Computed values

AuCoNbY (space group Amm2, No. 38), uniaxial [001] strain of -1.5% by PBEsol -> calculated band-gap energy 0.0 eV
Nb₂SrO₆ (space group P4/mmm, No. 123), +2.25% equibiaxial strain in (001) by PBEsol -> calculated band-gap energy 1.4 eV; vs measured: unstrained Nb2SrO6 (P21/c): band gap = 4.18 eV (powder, UV-vis diffuse reflectance absorption edge)
ordered Ba₀.₅Sr₀.₅TiO₃ (space group Amm2, No. 38) by RPBE -> calculated band-gap energy 2.3 eV; vs measured: Ba0.5Sr0.5TiO3 (alloy, Pm-3m): band gap = 3.46 eV (film, optical absorption edge)
3R-MoSSe (space group R3m, No. 160), +3% uniaxial deformation along [11-20], cell otherwise fixed by HSE06@PBE -> calculated band-gap energy 1.1 eV; vs measured: MoSSe (P3m1): optical gap = 1.68 eV (film, 1 layer, photoluminescence)
Rb2TlScCl6 (space group Fm-3m) by HSE06 -> calculated band-gap energy 4.4 eV
ordered CdS₀.₅Se₀.₅ (space group R3m, No. 160) by HSE06@PBE -> calculated band-gap energy 1.4 eV
Ga₂In₄P₅As (space group Pm, No. 6), +2% equibiaxial strain in (100) by HSE06@PBE -> calculated band-gap energy 0.9 eV
NaK₂Cl₃ (space group P-3m1, No. 164), ordering with P-3m1 symmetry, 17% of pairs unlike by PBE+D3 -> calculated band-gap energy 4.9 eV
NbAgCl₆, 2D sheet, in the unit cell of NaNbCl₆ by r²SCAN -> calculated band-gap energy 1.8 eV
ordered Ge₀.₅Si₀.₅O₂ (space group C2, No. 5), under 9 GPa by LDA -> calculated band-gap energy 4.6 eV
MnPSe₃ (space group C2/m, No. 12), in the unit cell of MnPTe₃ by PBE+D2 -> calculated band-gap energy 0.2 eV; vs measured: unstrained MnPSe3 (R-3): optical gap = 2.27 eV (at an unstated temperature, by optical absorption)
1T-HfS₂, -2% equibiaxial strain in (0001) by HSE06@PBE -> calculated band-gap energy 1.6 eV; vs measured: unstrained HfS2 (P-3m1): band gap = 2.02 eV (300 K, transmittance and thermoreflectance)